Within r2SCAN, BaIrIn2 (Cmcm) (-0.5% biaxial strain in the (001) plane) is found to have a computed energy band gap of 0.0 eV. A15 Nb₃Si (biaxially strained by -0.75% in the (001) plane) was studied in LDA, where its average DOS within approximately ±0.2 eV of the Fermi level equals 1.307 states/eV per atom. Within PBEsol, Ta₃NbAl₁₂ (Im-3m, no. 229) is found to have a V/N of 16 Å3/atom. Within LDA, Hf₂NbIn (Cmcm, no. 63) (remark: doubtful: it includes the strain energy of another functional's geometry) is found to have a formation energy per atom of -0.1 eV per atom. PdCu₄In (F-43m, no. 216) was studied in MACE-MPA-0 (machine-learned potential), where its min. optical phonon freq. at Γ (imag. as negative) equals 63.02 cm^-1. Within PET-OMat-S (machine-learned potential), CoPdAuAgSn₄ (Cm, no. 8) is found to have an arithmetic mean of the Voigt and Reuss shear moduli of 20.12 GPa, a VRH Young's modulus of 55.63 GPa, a ν_H of 0.383, a polycrystalline longitudinal elastic wave velocity v_l of 3.376 km s⁻¹, a shear sound speed (polycrystalline) of 1.473 km s⁻¹ and a Debye characteristic temperature from elastic data of 179.1 K. Within PET-OMat-S (machine-learned potential), MoCo₄Ga₃ (P4/mmm, no. 123) is found to have a formation energy per atom of -0.2 eV per atom. Within r2SCAN, disilver sulfide (Cmcm, no. 63) (remark: doubtful) is found to have a harmonic mean of the directional hole effective masses of 0.558 m_e. When Ag2S (α, monoclinic, P21/c) is measured, the hole mass is 7.8 m_e (density-of-states). Within r2SCAN+D3(BJ), C₆H₃I₃ (P2₁2₁2₁, no. 19) (remark: without LO-TO splitting) is found to have a maximum zone-center phonon frequency (no LO-TO splitting) of 3194 cm^-1. Li₂GeBr₄ (I4/mmm, no. 139) was studied in LDA, where its m_e* equals 0.16 m_e. TiCu₂Al₅ (I4/mmm, no. 139) was studied in r2SCAN+rVV10, where its formation energy per atom equals -0.3 eV per atom. Within r2SCAN+SOC, Hf₃Pd₂Al₃ (P-62m, no. 189) (at the lattice parameters of Hf₃Pd₂In₃) is found to have a computed energy band gap of 0.0 eV. fluorite-type tin(IV) oxide (Fm-3m, no. 225) was studied in MACE-MPA-0 (machine-learned potential), where its energy per atom referenced to the Pbcn structure equals 201.5 meV per atom. Within rev-vdW-DF2, In₂B₂N₃P (R3m, no. 160) is found to have a V/N of 12 Å3/atom. Within PET-OMat-S (machine-learned potential), YCuSTe (R-3m) is found to have a formation energy per atom of -1.1 eV per atom. AgCu (P4/mmm, no. 123) was studied in PET-OMAD-S (machine-learned potential), where its elastic modulus C44 equals 68.66 GPa, its ν_H equals 0.356, its polycrystalline longitudinal elastic wave velocity v_l equals 4.286 km s⁻¹, its shear sound speed (polycrystalline) equals 2.024 km s⁻¹ and its Debye characteristic temperature from elastic data equals 281.2 K. Within PET-MAD-S 1.6 (machine-learned potential), Sn3ZnSe4 (R-3m) is found to have an elastic modulus C11 of 59.63 GPa, an elastic modulus C12 of 62.61 GPa, an elastic modulus C13 of 44.05 GPa, an elastic modulus C33 of 87.30 GPa and an elastic modulus C44 of 21.16 GPa. SrLuF₅ (Immm, no. 71) was studied in r2SCAN, where its computed energy band gap equals 6.1 eV. PdTi (Pm-3m) (at 16 GPa) was studied in r2SCAN, where its length of lattice vector a equals 3.076 Å, its theoretical density equals 8.804 g cm⁻³, its average nearest-neighbour interatomic distance equals 2.664 Å and its average nearest-neighbor distance at the 8-coordinate Pd site equals 2.664 Å. Measurements on PdTi (Pm-3m) at ambient pressure find a = 3.18 Å (diffraction). Within rVV10, CsCl-type CoFe is found to have a V/N of 12 Å3/atom. In experiments on it, the volume is 11.66 Å³/atom (diffraction). Ge₃Bi₆SbAs₂ (C2/m, no. 12) was studied in WC, where its computed energy band gap equals 0.0 eV. Na₄K₂I₅Cl (C2/m, no. 12) (shear strain of +2.4% between the [010] and [001] directions) was studied in MS1 (remark: doubtful: the differences between the cells may be largely numerical noise or rounding), where its computed energy band gap equals 4.4 eV. TlCrIO₆ (C2, no. 5) (uud state) was studied in HSE06 (remark: doubtful: the k-mesh, or the interpolation on it, may be too coarse), where its ΔE relative to the FM-initialised state equals -14.47 meV per Cr atom. Zr₃GeO (Cmcm, no. 63) was studied in r2SCAN, where its V/N equals 17 Å3/atom.